[PET-MAD (a learned potential that was trained on r²SCAN), at its own relaxed structure and not DFT's] C14 ZrAl2 in P63/mmc: volume = 17.4 Å³/atom
[optB88-vdW] sodium hexafluoroaluminate in P2₁/c: formation energy = -3.36 eV/atom [lab value: formation enthalpy -3297 kJ/mol (cryolite, monoclinic, 298 K)]
[rev-vdW-DF2] orthorhombic BaI2 in Pnma: lattice constant a = 8.854 Å, lattice constant b = 5.259 Å, lattice constant c = 10.678 Å [lab value: a = 8.922, b = 5.304, c = 10.695 Å (diffraction, on the paper's own axes)]
[PBE0] pentatitanium trisilicide in P6₃/mcm: lattice constant a = 7.406 Å, lattice constant c = 5.090 Å [lab value: a = 7.444, c = 5.143 Å (hexagonal)]